compound & space group & system & functional & BSE refractive index at 589 nm & experiment \\
\hline
B3 MgS & - & - & G0W0+BSE & 2.171 & MgS (Fm-3m): refractive index = 2.268 (at 589 nm, 298 K) \\
orthorhombic Mg₃CdO₄ & Cmmm & - & HSE06+BSE & 1.940 & - \\
orthorhombic InOBr & Pmmn & - & G0W0+BSE & 2.127 & - \\
Mg3Al2SiO8 & Cm & +1% biaxial strain in the (010) plane, other dimensions held & HSE06+BSE & 1.793 & - \\
rhombohedral NaLiCa₂Br₆ & R3 & - & HSE06+BSE & 1.930 & - \\
triclinic Mg₃CdTi₄N₈ & P1 & - & HSE06+BSE & 2.751 & - \\
tetragonal Mg₂SnSiN₄ & I-4 & (001) biaxial strain, ε = -4.5% & G0W0+BSE & 2.261 & - \\
tetragonal LaLuAl₂O₆ & P4/mmm & at a pressure of 6 GPa & HSE06+BSE & 2.163 & - \\
rhombohedral LaAlO₃ & - & (10-10) biaxial strain, ε = -1% & HSE06+BSE & 2.148 & unstrained LaAlO3 (R-3c): refractive index = 2 (at 1240 nm, spectroscopic ellipsometry) \\
tetragonal Ca₂SnO₄ & I4/mmm & - & G0W0+BSE & 1.929 & - \\
LiNbO3-type ZnGeO₃ & - & at a pressure of 1.5 GPa & HSE06+BSE & 2.043 & - \\
high-temperature BaSiO₃ & - & (100) biaxial strain, ε = -1.2% & HSE06+BSE & 1.786 & unstrained BaSiO3 (P212121): refractive index = 1.67 \\